InGeCrF6 in P3 (+1.5% uniaxial strain along [11-20]) was studied in r2SCAN+rVV10 (remark: doubtful), where its largest atomic spin magnetic moment equals 2.513 μ_B, its energy relative to the unstrained structure equals 0.558 meV atom⁻¹ and its axial stress under uniaxial loading (tensile positive) equals 0.748 GPa. Within MS-B86bl, ZnCrF6 in R-3 is found to have a largest atomic spin magnetic moment of 2.006 μ_B. Within PBEsol+U, Ni2ZrTiO6 in R3 is found to have a largest atomic spin magnetic moment of 1.799 μ_B. LiRuF6 in P312 was studied in BLYP, where its largest atomic spin magnetic moment equals 1.527 μ_B. corundum-type Cr2O3 was studied in HSE06 hybrid DFT (remark: not the ground state), where its largest atomic spin magnetic moment equals 2.920 μ_B. In experiments on it, the ordered moment is 2.48 μB (for Cr, spherical neutron polarimetry). Within HSE06 hybrid DFT, Cd4MnSe2Te3 in Imm2 (remark: not the ground state) is found to have a largest atomic spin magnetic moment of 4.656 μ_B. GeCu2O4 in Fddd ((110) biaxial strain, ε∥ = +2%, ε⊥ = 0) was studied in r2SCAN+D3(BJ)-ATM, where its largest atomic spin magnetic moment equals 0.680 μ_B. Measurements on unstrained GeCu2O4 (I41/amd) find an ordered moment of 0.89 μB (for Cu, 2 K, neutron powder diffraction). YCoF6 in R-3 (same cell size and shape as InCoF6) was studied in HLE17, where its largest atomic spin magnetic moment equals 3.132 μ_B. Sr2MnSnO6 in I4/m (-1.2% biaxial strain in the (001) plane) was studied in AK13, where its largest atomic spin magnetic moment equals 2.889 μ_B. Mg2VI6 in P-31m was studied in DFT-LDA, where its largest atomic spin magnetic moment equals 2.628 μ_B. Within vdW-DF-C09, Ca5VO6 in C2/m (-2% [010] uniaxial strain) (remark: not the ground state) is found to have a largest atomic spin magnetic moment of 2.496 μ_B. orthorhombic CuGeO3 in Pmma (-0.5% uniaxial strain along [010]) was studied in r2SCAN+D3(BJ) (remark: not the ground state), where its largest atomic spin magnetic moment equals 0.713 μ_B, its energy relative to the unstrained structure equals 0.296 meV atom⁻¹ and its axial stress under uniaxial loading (tensile positive) equals -1.611 GPa. Within r2SCAN+SOC, O in P4_2/mnm is found to have a largest atomic spin magnetic moment of 0.831 μ_B and a maximum on-site orbital magnetic moment (absolute value) of 0.001 μ_B. wolframite NiWO4 (-1.5% biaxial strain parallel to (100)) was studied in HSE06 hybrid DFT (remark: not the ground state), where its largest atomic spin magnetic moment equals 1.752 μ_B, its energy relative to the unstrained structure equals 4.588 meV atom⁻¹ and its average in-plane normal stress (+ tensile, − compressive) equals -4.530 GPa. Experimentally, unstrained NiWO4 (P2/c) has an ordered moment of 2.25 μB (single crystal, for Ni, single-crystal neutron diffraction). Within r2SCAN+SOC, K2MnCl4Br2 in I4/mmm (-1.2% biaxial strain parallel to (001)) is found to have a largest atomic spin magnetic moment of 3.126 μ_B and a maximum on-site orbital magnetic moment (absolute value) of 0.003 μ_B. Ca4CdCuO6 in C2/m was studied in PBEsol+SOC, where its largest atomic spin magnetic moment equals 0.473 μ_B and its maximum on-site orbital magnetic moment (absolute value) equals 0.021 μ_B. LaFeF6 in Fm-3m (+1.6% biaxial strain parallel to (110)) was studied in DFT (PBEsol), where its largest atomic spin magnetic moment equals 4.063 μ_B, its energy relative to the unstrained structure equals 3.501 meV atom⁻¹ and its average in-plane normal stress (+ tensile, − compressive) equals 1.789 GPa. Within HISS, GdScO3 in Pnma (-3% [001] uniaxial strain) is found to have a largest atomic spin magnetic moment of 6.921 μ_B, an energy relative to the unstrained structure of 8.352 meV atom⁻¹ and an axial stress under uniaxial loading (tensile positive) of -6.960 GPa. Within PBEsol+U, Sr2CrTaO6 in I4/m (remark: not the ground state) is found to have a largest atomic spin magnetic moment of 2.754 μ_B. CuMoO4-III in P-1 (-4.5% biaxial strain in the (010) plane, other dimensions held) was studied in HSE06 hybrid DFT (remark: not the ground state), where its largest atomic spin magnetic moment equals 0.759 μ_B, its energy relative to the unstrained structure equals 42.67 meV atom⁻¹ and its average in-plane normal stress (+ tensile, − compressive) equals -14.78 GPa. double perovskite Ba2HoSbO6 was studied in rVV10+U (remark: not the ground state; doubtful: the run may have ended in a false, metastable or unconverged electronic or spin state), where its largest atomic spin magnetic moment equals 3.804 μ_B. Within r2SCAN+rVV10, Rb2NiO2 in I4/mmm is found to have a largest atomic spin magnetic moment of 1.317 μ_B. CaVZnF6 in P312 (+1.2% biaxial strain parallel to (0001)) was studied in DFT (PBEsol), where its largest atomic spin magnetic moment equals 2.355 μ_B, its energy relative to the unstrained structure equals 1.007 meV atom⁻¹ and its average in-plane normal stress (+ tensile, − compressive) equals 1.037 GPa. AgMn2InTe4 in I-42m (-1.5% biaxial strain parallel to (001)) was studied in r2SCAN meta-GGA, where its largest atomic spin magnetic moment equals 4.441 μ_B, its energy relative to the unstrained structure equals 1.832 meV atom⁻¹ and its average in-plane normal stress (+ tensile, − compressive) equals -0.602 GPa.